Computed values

Compound & Symmetry & System & Method & Remark & Result & lab value \\
\hline
monoclinic WTi$_{2}$C$_{3}$ & Cm & at the lattice parameters of WMo$_{2}$C$_{3}$ & DFT-HSE06 & - & electronic DOS in a window of about ±0.2 eV centered on the Fermi energy 0.261 states/eV per atom & - \\
orthorhombic Zn$_{2}$Si & Immm & - & rVV10 & doubtful: it relaxed to a cell whose proportions differ from the given one's by over 8% & average volume per atom 16.3 Å³ per atom & - \\
tetragonal NaTbO$_{2}$ & I4$_{1}$/amd & under biaxial strain of +1% in the (001) plane & DFT-r2SCAN & without LO-TO splitting & highest Γ-point phonon frequency 418 cm-1 & - \\
GaAl2PSb2 & Imm2 & - & DFT-r2SCAN & - & average volume per atom 26.1 Å³ per atom & - \\
LaPdAs & I41md & - & DFT-PBEsol & - & electronic DOS in a window of about ±0.2 eV centered on the Fermi energy 0.477 states/eV per atom; Hill-averaged shear modulus G$_{H}$ 37.04 GPa; VRH-averaged elastic modulus E 99.45 GPa; elastic stiffness coefficient c$_{11}$ 151.9 GPa; elastic stiffness coefficient c$_{12}$ 75.45 GPa; elastic stiffness coefficient c$_{13}$ 76.91 GPa & - \\
tetragonal TiRhCo$_{2}$ & P4/mmm & - & r2SCAN+rVV10 & - & average volume per atom 12.0 Å³ per atom & - \\
MgMo2S4 & Fd-3m & - & DFT-PBEsol & - & lowest optical phonon frequency at Γ (imaginary shown as negative) -389.1 cm-1 & - \\
CaBiO2I & I4mm & - & rMGGAC & - & median of the energy distribution of optical transitions 6.998 eV & - \\
trigonal In$_{4}$Sb$_{2}$S$_{3}$ & P$\bar{3}$m1 & - & rVV10 & - & electronic DOS in a window of about ±0.2 eV centered on the Fermi energy 0.433 states/eV per atom & - \\
K2PtS2 & Cmc21 & - & DFT-PBEsol & - & ε$_{s}$ 9.1 & - \\
rhombohedral La$_{2}$MnSn & R3m & - & DFT-HSE06 & not the ground state; without LO-TO splitting & highest Γ-point phonon frequency 195 cm-1 & - \\
orthorhombic HZnOF & Pnma & under +4.5% shear between [100] and [010] & DFT-PBEsol & - & lowest optical phonon frequency at Γ (imaginary shown as negative) 61.50 cm-1 & - \\
cubic TiIrZn$_{2}$ & F$\bar{4}$3m & - & HSE12 & - & electronic DOS in a window of about ±0.2 eV centered on the Fermi energy 0.542 states/eV per atom; Fermi velocity averaged over the Fermi surface 4.577 10⁵ m/s & - \\
trigonal Ba$_{3}$Zr$_{2}$SnO$_{9}$ & P$\bar{3}$m1 & - & PET-OMAD-S (machine-learned potential) & - & bulk modulus B$_{0}$ 152 GPa & - \\
trigonal TiRuCN & P$\bar{3}$m1 & - & DFT-HSE06 & doubtful: it includes the strain energy of another functional's geometry & E$_{form}$ -0.16 eV per atom & - \\
Hf2WSn3 & R-3m & - & mBEEF & - & E$_{form}$ 0.19 eV per atom & - \\
rhombohedral Mg$_{2}$HgI$_{4}$ & R$\bar{3}$m & - & rVV10 & - & hole effective mass (harmonic mean over directions) 1.841 mₑ; Hill-averaged shear modulus G$_{H}$ 9.15 GPa; VRH-averaged elastic modulus E 23.37 GPa; elastic stiffness coefficient c$_{11}$ 40.59 GPa; elastic stiffness coefficient c$_{12}$ 13.24 GPa & - \\
Hf2Ti2SSe7 & P3m1 & +1% biaxial strain in the (0001) plane & HSE06+D3(BJ) & - & average volume per atom 22.1 Å³ per atom & - \\
Ti3Mo3PdAl & R3 & - & EAM (force field) & - & lowest optical phonon frequency at Γ (imaginary shown as negative) 114.7 cm-1 & - \\
orthorhombic HfGaZn & Imma & - & r2SCAN+SOC & - & E$_{form}$ -0.40 eV per atom & - \\
hexagonal Hf$_{2}$N$_{2}$Se & P6$_{3}$/mmc & - & DFT-r2SCAN & without LO-TO splitting & highest Γ-point phonon frequency 652 cm-1 & - \\
rhombohedral ordered Ba$_{0.5}$Sr$_{0.5}$Te & R3m & - & DFT-PBEsol & - & lowest optical phonon frequency at Γ (imaginary shown as negative) 75.02 cm-1; direction-averaged optical dielectric constant 6.190; isotropic average of the lattice thermal conductivity tensor at 300 K 3.285 W/m·K; lattice contribution to the thermal conductivity normal to the c axis at 300 K 3.103 W/m·K; κ$_{ph}$ ∥ c at 300 K 3.647 W/m·K; average lattice thermal conductivity of the isotopically pure crystal at 300 K 3.339 W/m·K & - \\
tetragonal Hf$_{2}$Nb$_{2}$Zn & I4/mmm & - & MACE-MPA-0 (machine-learned potential) & - & average volume per atom 19.1 Å³ per atom & - \\
orthorhombic ordered K$_{0.75}$Na$_{0.25}$Cl & Cmmm & - & r2SCAN+D4 & - & average volume per atom 28.6 Å³ per atom & - \\
orthorhombic Co$_{2}$RuSi$_{2}$ & Fmmm & - & r2SCAN+rVV10 & - & calculated band gap 0.00 eV & - \\
Nb3Te2 & I4/mmm & - & r2SCAN+D3(BJ) & without LO-TO splitting & highest Γ-point phonon frequency 268 cm-1 & - \\
infinite-layer LaNiO$_{2}$ & - & under biaxial strain of -1.6% in the (001) plane & DFT-PBEsol & - & strain perpendicular to the (001) plane 1.129 % & - \\
tetragonal Cs$_{2}$PbCl$_{2}$At$_{2}$ & I4/mmm & - & BEEF-vdW & - & calculated band gap 2.50 eV & - \\
ZnGa2SiAs4 & I-42m & +1% biaxial strain in the (100) plane & DFT-HSE06 & - & average volume per atom 22.6 Å³ per atom & - \\
cubic BeZn$_{3}$S$_{4}$ & P$\bar{4}$3m & - & DFT-HSE06 & - & calculated minimum direct band gap 4.035 eV; hole effective mass (harmonic mean over directions) 0.459 mₑ & - \\
tetragonal ScRhCu$_{2}$ & P4/mmm & - & TM & doubtful & Fermi velocity averaged over the Fermi surface 4.699 10⁵ m/s & - \\
Ca2CuO3 & Immm & +1.5% uniaxial strain along [001] & PET-MAD-S 1.6 (machine-learned potential) & without LO-TO splitting & highest Γ-point phonon frequency 673 cm-1 & unstrained Ca2CuO3 (Immm): highest zone-centre phonon = 670 cm⁻¹ (powder, FTIR transmission) \\